CdMg3H2F6 in C2/m, #12 was studied in SevenNet-0 (machine-learned potential), where its average volume per atom equals 13.2 Å3/atom.
Experimentally, CsCl (Pm-3m) has a volume of 34.84 Å³/atom (diffraction). alpha-CsCl in Pm-3m, #221 was studied in r2SCAN meta-GGA, where its average volume per atom equals 35.5 Å3/atom.
Cd3Nb2Sb4 in P-43m, #215 was studied in GGA-PBEsol, where its average volume per atom equals 28.2 Å3/atom.
Measurements on MgF2 (P42/mnm) find a volume of 10.88 Å³/atom (diffraction). Within PET-MAD-S 1.6 (machine-learned potential), fluorite MgF2 in Fm-3m is found to have an average volume per atom of 9.9 Å3/atom.
Mg3Cs3Br7Cl2 in C2/m, #12 was studied in PBEsol+D3(BJ), where its average volume per atom equals 29.0 Å3/atom.
Within DFT-LDA, SrBaF2Cl2 in Imma, #74 is found to have an average volume per atom of 20.3 Å3/atom.
Within GGA-PBE, Ni8PdPtCo2 in Pm, #6 is found to have an average volume per atom of 11.8 Å3/atom.
ZnMgO2 in P3m1, #156 was studied in rigid-ion Morse (force field), where its average volume per atom equals 11.8 Å3/atom.
Sn2Hf2S5Se2Te in P1, #1 was studied in PET-MAD-S 1.6 (machine-learned potential), where its average volume per atom equals 25.2 Å3/atom.
Ti2SiGe in C2/m, #12 was studied in PET-MAD-S 1.6 (machine-learned potential), where its average volume per atom equals 15.2 Å3/atom.
Al2SeS in R3m, #160 was studied in PBE+D3(BJ), where its average volume per atom equals 22.9 Å3/atom.
GaInSb2 in P3m1, #156 was studied in GGA-PBE, where its average volume per atom equals 33.2 Å3/atom.